| formula | space group | system | observed | method | remark | calculated smallest direct gap [eV] |
|---|---|---|---|---|---|---|
| O6ScSr2Ta | Pmm2, no. 25 | uniaxial strain ∥ [100]: +1.5%, transverse dimensions constant | - | SCAN | - | 1.894 |
| ordered Ge0.5Si0.5C | P3m1, no. 156 | same cell size and shape as SnSiC2 | - | DFT (r2SCAN) | - | 3.080 |
| tungsten trioxide | Cmcm, no. 63 | (010) plane strained biaxially by +2.4% | unstrained WO3 (P21/c): smallest direct gap = 3.5 eV (direct optical gap, photoelectrochemical) | HSE06@PBE | - | 2.828 |
| Cl3I3Rb2Se | R3m, no. 160 | - | - | PBE+D3(BJ) | - | 1.458 |
| BrI2Na3 | P-3m1, no. 164 | - | - | GW (G0W0@PBE) | - | 5.307 |
| AlCdInO4 | Imma, no. 74 | (001) plane strained biaxially by -2.4% | - | vdW-DF-cx | - | 1.524 |
| Ga4S2SeTe | P3m1, no. 156 | (0001) plane strained biaxially by -3% | - | GW (G0W0@PBEsol) | doubtful: the step to a band edge, which was taken from another method's bands, may not hold here | 1.140 |
| Ge2BiSb3Te8 | Pm | +0.75% biaxial strain in the (001) plane | - | HSE06@PBE | doubtful: the step to a band edge, which was taken from another method's bands, may not hold here | 0.450 |
| H2CdO2 | P-3m1 | -0.8% biaxial strain in the (0001) plane | - | GW (G0W0@PBE) | - | 3.798 |
| Cs2SnI6 | Fm-3m | +1% uniaxial strain along [001] | - | hybrid DFT (HSE06) | - | 0.966 |
| LiNa2S3 | Amm2, no. 38 | +2% (001) biaxial strain, out-of-plane dimension fixed | - | hybrid DFT (HSE06) | - | 2.749 |
| wurtzite silicon carbide | - | +0.5% axial strain in the [0001] direction | unstrained SiC (3C, F-43m): smallest direct gap = 6.0 eV (298 K) | GLLB-SC | - | 5.505 |
| F3LiV | R-3, no. 148 | (0001) plane strained biaxially by -1.5% | - | DFT (PBEsol) | - | 2.012 |
| Sc4AlN5 | R-3m | +3% biaxial strain in the (0001) plane, other dimensions held | - | PW91 | - | 1.404 |
| ordered W0.5Mo0.5S2 | Pmma, no. 51 | - | W0.5Mo0.5S2 (alloy, P63/mmc): smallest direct gap = 1.86 eV (300 K, A exciton transition energy, exciton binding not added) | hybrid DFT (HSE06) | - | 2.047 |
| cubic perovskite potassium niobate | - | - | - | GW (G0W0@PBE) | - | 3.192 |
| BaSrHf2O6 | Fm-3m | - | - | WC | - | 3.591 |
| AlInN2 | R-3m | - | Al0.5In0.5N (alloy, wurtzite, P63mc): optical gap = 2.56 eV (film, sputtered on sapphire, degenerate n-type 10^20-10^21 cm-3, Burstein-Moss shifted) | DFT (PBE) | - | 2.075 |
| HfS2 | Fd-3m | +2% biaxial strain in the (111) plane, other dimensions held | - | PBE0@PBE | - | 2.287 |
| Bi2Sb2Se3Te3 | R3m, no. 160 | -2% axial strain in the [1-100] direction | - | PBE+D3 | - | 0.234 |
| MgSe6Zn5 | P3m1, no. 156 | (10-10) plane strained biaxially by +1.6% | - | DFT (PBE) | - | 1.648 |
| ordered In0.5Sc0.5N | Cm, no. 8 | - | - | DFT (PBE) | - | 1.562 |
| zinc-blende ZnS | F-43m | -2% uniaxial strain along [111] | unstrained ZnS (zinc blende, F-43m): band gap = 3.68 eV (direct, bulk) | HSE06@PBE | - | 3.342 |
| cubic perovskite cesium tin chloride | - | - | band gap = 2.83 eV (cubic perovskite, powder, 300 K, UV-visible diffuse reflectance) | GW (G0W0@LDA) | - | 1.608 |